Simulation summary

Within DFT (r2SCAN), Cs2TaOBr5 in I4mm is found to have an average volume per atom of 35 Å3/atom.
In3GaTe2Se2 in R3m was studied in HSE06+D3, where its average volume per atom equals 32 Å3/atom.
Within DFT (PBEsol), ordered Mg0.25Cd0.75Te in Pc is found to have an average volume per atom of 34 Å3/atom.
Within DFT (r2SCAN), BiSrCs in P4/nmm (1 GPa) is found to have an average volume per atom of 48 Å3/atom.
Within SCAN+rVV10, Sn3S4Te2 in P3m1 (+2% equibiaxial strain in (0001)) is found to have an average volume per atom of 27 Å3/atom.
Within DFT (PBEsol), PtP in R-3m (-4.5% equibiaxial strain in (0001)) is found to have an average volume per atom of 16 Å3/atom.
Pt9FeW2 in P4/mmm was studied in HISS, where its average volume per atom equals 15 Å3/atom.
Within rev-vdW-DF2, Sn2NbSe3Te3 in P3m1 is found to have an average volume per atom of 27 Å3/atom.
ZnAg3Y4 in P4/mmm (-1% equibiaxial strain in (001)) was studied in DFT (r2SCAN), where its average volume per atom equals 23 Å3/atom.
C11H17NSe3 in P1 was studied in r2SCAN+D4 (remark: doubtful: the cell isn't fully relaxed), where its average volume per atom equals 10 Å3/atom.
Within hybrid DFT (HSE06), UFe3B2 in P6/mmm is found to have an average volume per atom of 10 Å3/atom. Measurements on it find a volume of 11.04 Å³/atom (diffraction).
C18H12P4 in P-1 (1 GPa) was studied in rVV10, where its average volume per atom equals 12 Å3/atom.
Within DFT (r2SCAN), Nb2P3 in Cmcm is found to have an average volume per atom of 16 Å3/atom.
Within DFT (r2SCAN), Ag6Pd in R-3m is found to have an average volume per atom of 17 Å3/atom.
Within DFT (r2SCAN), NiTi3Te6 in R-3 is found to have an average volume per atom of 24 Å3/atom.
Within DFT (r2SCAN), KSbN2 in Fd-3m (remark: doubtful: two programs disagree under PBEsol) is found to have an average volume per atom of 22 Å3/atom.
Within BEEF-vdW, Hf3YN4 in P63/mmc is found to have an average volume per atom of 12 Å3/atom.
Within DFT (r2SCAN), Mo3Ti4 in C2/m (-1.5% equibiaxial strain in (100)) is found to have an average volume per atom of 16 Å3/atom.
cubic GeTe in Fm-3m (at 8 GPa) was studied in DFT (r2SCAN), where its average volume per atom equals 24 Å3/atom. Experimentally, GeTe (Fm-3m) at ambient pressure has a volume of 27.27 Å³/atom (diffraction).
ordered Mg0.25Hg0.25Zn0.5Te in Amm2 was studied in DFT (r2SCAN), where its average volume per atom equals 31 Å3/atom.
Within DFT (PBEsol), Bi4Cu2Ag in R-3m is found to have an average volume per atom of 24 Å3/atom.
Al3P2Sb in Immm was studied in DFT (LDA), where its average volume per atom equals 18 Å3/atom.
Within DFT (r2SCAN), weberite-type NbGd3O7 in C2221 (15 GPa) is found to have an average volume per atom of 13 Å3/atom.
MgGeO3 in P4mm was studied in r2SCAN+rVV10, where its average volume per atom equals 11 Å3/atom. Measurements on MgGeO3 (C2/c) find a volume of 10.88 Å³/atom (293 K, diffraction).
Al5InP2As4 in P3m1 (1.5 GPa) was studied in DFT (r2SCAN), where its average volume per atom equals 22 Å3/atom.
C10H12Br2CuN4O2 in P-1 (1 GPa) was studied in PET-OMat-S+D3(BJ) (machine-learned potential), where its average volume per atom equals 10 Å3/atom. When C10H12Br2CuN4O2 (P-1) at ambient pressure is measured, the volume is 10.84 Å³/atom (123 K, diffraction).
Within DFT (LDA), Li7Pt in Fm-3m (+1% equibiaxial strain in (001)) is found to have an average volume per atom of 15 Å3/atom.
YbMn2Ga2 in I4/mmm was studied in MS-B86bl (remark: not the ground state), where its average volume per atom equals 18 Å3/atom.
Hf2FeKO6 in Amm2 was studied in PET-OMat-S (machine-learned potential) (remark: not the ground state), where its average volume per atom equals 14 Å3/atom.
ordered KLi2Sb0.5As0.5 in Pmm2 (+1.5% equibiaxial strain in (001)) was studied in hybrid DFT (HSE06), where its average volume per atom equals 26 Å3/atom.
Within DFT (LDA), B2 PdMn in Pm-3m (remark: not the ground state) is found to have an average volume per atom of 14 Å3/atom. Measurements on PdMn (Pm-3m) find a volume of 15.63 Å³/atom (diffraction).
Within DFT (r2SCAN), GaSc5N6 in C2/m (+3% equibiaxial strain in (001)) is found to have an average volume per atom of 12 Å3/atom.